Calculated properties

Compound	Space group	System	Theory	Remark	Electron effective mass [m0]	lab value
BiSc3Se3Te3	-	2D sheet	r²SCAN	-	0.86	-
tetragonal BaO2	I4/mmm	-	GLLB-SC	-	0.57	-
Zn4S2SeTe	Pmm2	(010)-plane biaxial strain: -2%	TPSS	-	0.14	-
SnGePCl	-	sheet, +1.5% biaxial strain in its plane	GGA-PBE	doubtful: the k-points may have missed a band edge, or a crossing of bands	0.54	-
trirutile-type magnesium tantalate	-	+1.6% uniaxial strain parallel to [001]	GLLB-SC	doubtful: the k-points may have missed a band edge, or a crossing of bands	1.68	-
wurtzite zinc sulphide	-	-	PW91	-	0.18	electron mass 0.28 m_e (experimental value quoted from Madelung's 1992 compilation)
aluminum tantalate	Cmmm	-	GGA-PBEsol	-	0.82	-
Al3B5N8	Cm	-1% uniaxial strain along [100]	PBEsol+D3(BJ)	-	0.40	-
bridgmanite (magnesium metasilicate)	Pnma	-0.75% uniaxial strain parallel to [100]	GGA-PBEsol	-	0.43	-
InSc3O6	Cm	(010)-plane biaxial strain: +1.2%	GGA-PBEsol	-	0.58	-
ScAlIn2O6	R3	-3% uniaxial strain parallel to [0001]	GGA-PBE	-	0.32	-
scandium niobate	P-4m2	at 4 gigapascals	DFT-LDA	doubtful	0.56	-